Simulation summary

r2SCAN+D3(BJ)-ATM run on SrTiO3 (space group R-3) finished: volume = 13.1 Å³/atom; vs experimental value: SrTiO3 (Pm-3m): volume 11.91 Å³/atom (diffraction)
DFT-LDA run on tetragonal ZnSc₂InN (space group P4/mmm, #123) finished: volume = 15.8 Å³/atom
DFT-LDA run on cubic calcium hexafluorotitanate (CaTiF₆) (space group Fm-3m, #225), uniaxial strain ∥ [110]: -1% finished: volume = 16.7 Å³/atom; vs experimental value: unstrained CaTiF6 (R-3m): volume 16.99 Å³/atom (diffraction)
DFT (PBEsol) run on SrAl2TeSe3 (space group Aem2) finished: volume = 27.5 Å³/atom
TM run on trigonal NbVN (space group P31m, #157) finished: volume = 11.9 Å³/atom
HSE06 hybrid DFT run on tetragonal Nb₇Au (space group P4/mmm, #123), pressure: 8 GPa finished: volume = 17.0 Å³/atom
rVV10 run on GeP (space group R3m) finished: volume = 22.6 Å³/atom; vs experimental value: GeP (C2/m): volume 20.75 Å³/atom (90 K, diffraction)
PET-OMat-S (machine-learned potential) run on tetragonal Mn₂Mo (space group I4/mmm, #139) finished: volume = 12.9 Å³/atom
DFT (PBEsol) run on trigonal LiHgSBr (space group P3m1, #156) (remark: doubtful: two programs disagree under PBEsol) finished: volume = 25.4 Å³/atom
HSEsol run on rhombohedral ZrCoSi₂ (space group R-3m, #166) finished: volume = 14.0 Å³/atom
rev-vdW-DF2 run on tetragonal RuNiIr (space group I4mm, #107) finished: volume = 13.0 Å³/atom
PET-OMat-S (machine-learned potential) run on tetragonal K₂MnI₅Br (space group I4mm, #107) finished: volume = 39.3 Å³/atom